{"formula": "Ni3Si4", "sg": "R-3m, No. 166", "xc": "PBEsol", "volume per atom [Å³ per atom]": 12.7}
{"formula": "NaLiMnI2Br2", "sg": "C2", "xc": "r²SCAN+rVV10", "volume per atom [Å³ per atom]": 31.2}
{"formula": "SnGe2SiSe4S4", "sg": "P2", "xc": "revPBE0", "volume per atom [Å³ per atom]": 28.5}
{"formula": "caesium metavanadate (CsVO3)", "sg": "Pbcm, No. 57", "xc": "LDA", "volume per atom [Å³ per atom]": 17.4, "experiment": "volume = 19.11 Å³/atom (diffraction)"}
{"formula": "Al3In2P2Sb3", "sg": "Imm2", "xc": "PBEsol", "volume per atom [Å³ per atom]": 27.3}
{"formula": "hexagonal nickel monosulfide", "xc": "PET-MAD-S 1.6 (machine-learned potential)", "volume per atom [Å³ per atom]": 13.2, "experiment": "volume = 13.60 Å³/atom (diffraction)"}
{"formula": "AgCu8", "sg": "C2/m", "xc": "PET-MAD-S 1.6 (machine-learned potential)", "volume per atom [Å³ per atom]": 12.2}
{"formula": "Ta4Ir", "sg": "I4/m", "xc": "r2SCAN", "volume per atom [Å³ per atom]": 17.2}
{"formula": "CaO8Sr3Zn4", "sg": "Pm, No. 6", "xc": "rigid-ion Morse (force field)", "volume per atom [Å³ per atom]": 13.5}
{"formula": "BCPd6", "sg": "P312, No. 149", "xc": "TM", "volume per atom [Å³ per atom]": 13.0}
{"formula": "AgGaOS", "sg": "I212121, No. 24", "xc": "HSE06", "volume per atom [Å³ per atom]": 17.5}
{"formula": "HfScSn", "sg": "P4/nmm, No. 129", "xc": "PET-OMat-S (machine-learned potential)", "volume per atom [Å³ per atom]": 23.4}
{"formula": "Pb2Pt", "sg": "I4/mcm, No. 140", "xc": "r2SCAN", "volume per atom [Å³ per atom]": 23.8}
{"formula": "CuTaTi", "sg": "P4/nmm, No. 129", "xc": "r²SCAN+D3(BJ)", "volume per atom [Å³ per atom]": 15.2}
{"formula": "Si4VW", "sg": "P4/mmm, No. 123", "xc": "PBEsol", "volume per atom [Å³ per atom]": 13.0}
{"formula": "Ca2LaMg3", "sg": "P4/mmm, No. 123", "xc": "MACE-MPA-0 (machine-learned potential)", "volume per atom [Å³ per atom]": 31.2}
{"formula": "CrFe3Co4", "sg": "Fmm2", "xc": "PBEsol", "volume per atom [Å³ per atom]": 10.1}
{"formula": "CdMg5SSe5", "sg": "P31m, No. 157", "xc": "SevenNet-0 (machine-learned potential)", "volume per atom [Å³ per atom]": 26.8}
{"formula": "spinel magnesium gallium oxide", "xc": "SevenNet-l3i5 (machine-learned potential)", "volume per atom [Å³ per atom]": 10.8}
{"formula": "C4CrO4V7", "sg": "Cm, No. 8", "xc": "PBEsol", "volume per atom [Å³ per atom]": 8.9}
{"formula": "Sb2VZr6", "sg": "P-62m, No. 189", "xc": "OFR2", "volume per atom [Å³ per atom]": 21.4}
{"formula": "Ta2W3", "sg": "P4/mmm, No. 123", "xc": "EAM (force field)", "volume per atom [Å³ per atom]": 16.6}
{"formula": "Be3S2Te2Zn", "sg": "Cmm2, No. 35", "xc": "WC", "volume per atom [Å³ per atom]": 19.3}
{"formula": "ZnCd4Se5", "sg": "I-4", "xc": "PET-MAD-S 1.6 (machine-learned potential)", "volume per atom [Å³ per atom]": 27.5}
{"formula": "CdHgSe5Te3Zn6", "sg": "Cm, No. 8", "xc": "Stillinger-Weber (force field)", "volume per atom [Å³ per atom]": 26.1}
{"formula": "Ni", "sg": "Fm-3m", "xc": "MACE-MPA-0 (machine-learned potential)", "volume per atom [Å³ per atom]": 10.9, "experiment": "volume = 10.94 Å³/atom (293 K, diffraction)"}
{"formula": "NiRh2Ta", "sg": "I4/mmm, No. 139", "xc": "AM05", "volume per atom [Å³ per atom]": 13.6}
{"formula": "CInSc2Y", "sg": "P4/mmm, No. 123", "xc": "optB88-vdW", "volume per atom [Å³ per atom]": 20.5}
{"formula": "BiCl6CoTl", "sg": "P312, No. 149", "xc": "PET-OMat-S (machine-learned potential)", "volume per atom [Å³ per atom]": 31.5}
{"formula": "Sn3SiSe6O2", "sg": "C222", "xc": "PBEsol", "volume per atom [Å³ per atom]": 20.9}
{"formula": "As3Hf8Ni4P", "sg": "Cm, No. 8", "xc": "r2SCAN", "volume per atom [Å³ per atom]": 16.8}
{"formula": "Co2Cu5", "sg": "I4/mmm, No. 139", "xc": "PBEsol", "volume per atom [Å³ per atom]": 11.1}